Computed values

We ran TM on O(P) (site 3 of 5) in orthorhombic TaNb7P8 (Cmm2) (12.5% O) and found that its density of states within about 0.4 eV of the Fermi level is 0.351 states/eV per atom.

We ran MS-PBEl on Sn(P) (site 4 of 4) in triclinic RuSi4P4 (P1) (1 in 24) and found that its calculated widest gap near the Fermi level is 1.302 eV and its calculated gap between filled and empty levels is 0.000 eV. When undoped RuSi4P4 (P1) is measured, the optical gap is 1.9 eV (at an unstated temperature, by diffuse reflectance).